DFT results

anti-CdI2-type Ti2O in P-3m1, No. 164
functional: r2SCAN+rVV10
DOS near E_F (about ±0.2 eV): 0.327 states/eV per atom

BiSb3Te6, 2D slab
functional: LAK
remark: doubtful: it includes the strain energy of another functional's geometry
enthalpy of formation: -0.1 eV per atom

CuMnVF6 in P4_2nm, No. 102
functional: LDA
net spin moment: 0.8 μ_B/atom

IrSb3 in Im-3, No. 204, +1.6% uniaxial strain along [111]
functional: r2SCAN
lattice constant a: 9.352 angstrom
density: 9.057 g/cc
mean NN distance: 2.637 angstrom
shortest Ir–neighbor distance in the first coordination shell: 2.635 angstrom
first-shell Ir bond distance (max.): 2.653 angstrom
average transverse strain: -0.414 %
experiment: unstrained IrSb3 (Im-3): a = 9.253 Å; unstrained IrSb3 (skutterudite, Im-3): density 9.35 g/cm³